{"compound": "Zn3Ni12W", "space_group": "P4/mmm", "method": "hybrid DFT (HSE06)", "formation energy [eV/atom]": -0.09}
{"compound": "Cd5S2Se3", "space_group": "Cm", "method": "PET-MAD-S 1.6 (machine-learned potential)", "formation energy [eV/atom]": -0.79}
{"compound": "Sn2NiMg", "space_group": "Cmmm", "method": "r2SCAN+rVV10", "remark": "doubtful: it includes the strain energy of another functional's geometry", "formation energy [eV/atom]": -0.13}
{"compound": "Ga4TeSe3", "space_group": "P6_3mc", "method": "LAK", "remark": "doubtful: it includes the strain energy of another functional's geometry", "formation energy [eV/atom]": -0.60}
{"compound": "AgNCO", "space_group": "P2_1/m", "method": "DFT-LDA", "remark": "doubtful: it includes the strain energy of another functional's geometry", "formation energy [eV/atom]": -0.33, "lab value": "formation enthalpy -21.1 kcal/mol (cyanate, 298 K)"}
{"compound": "CoSe2", "space_group": "C2/m", "method": "OFR2", "remark": "doubtful: it includes the strain energy of another functional's geometry", "formation energy [eV/atom]": -0.41, "lab value": "CoSe2 (Pa-3): formation enthalpy -105.5 kJ/mol (298.15 K, selected mean of calorimetric and electrochemical cell values)"}
{"compound": "Sr2NiSi3", "space_group": "P-62m", "method": "SevenNet-l3i5 (machine-learned potential)", "formation energy [eV/atom]": -0.47}
{"compound": "α-Mg2C3", "method": "SCAN", "remark": "doubtful: it includes the strain energy of another functional's geometry", "formation energy [eV/atom]": 0.01, "lab value": "formation enthalpy 79.5 kJ/mol (quoted from the NIST-JANAF tables)"}
{"compound": "Ni2PdPt2Fe5", "space_group": "P4mm", "method": "SOGGA", "formation energy [eV/atom]": -0.08}
{"compound": "RhIr2Sc4", "space_group": "R-3m", "method": "DFT (PBEsol)", "formation energy [eV/atom]": -0.89}
{"compound": "CuV2F12", "space_group": "P-1", "system": "sheet, 1 layer", "method": "BEEF-vdW", "remark": "doubtful: it includes the strain energy of another functional's geometry", "formation energy [eV/atom]": -2.50}
{"compound": "Mo5Nb4Ti", "space_group": "P4/mmm", "method": "r2SCAN+SOC", "remark": "doubtful: it includes the strain energy of another functional's geometry", "formation energy [eV/atom]": -0.10}
{"compound": "InYSe3", "space_group": "P2_1/m", "method": "DFT (PBEsol)", "formation energy [eV/atom]": -1.17}
{"compound": "Cd4STe3", "space_group": "P-43m", "method": "PET-OMat-S (machine-learned potential)", "formation energy [eV/atom]": -0.49}
{"compound": "PtSc6Te2", "space_group": "P-62m", "method": "DFT (r2SCAN)", "formation energy [eV/atom]": -0.98}
{"compound": "NbTaBi2O8", "space_group": "P2", "method": "MACE-MPA-0+D3(BJ) (machine-learned potential)", "formation energy [eV/atom]": -2.37}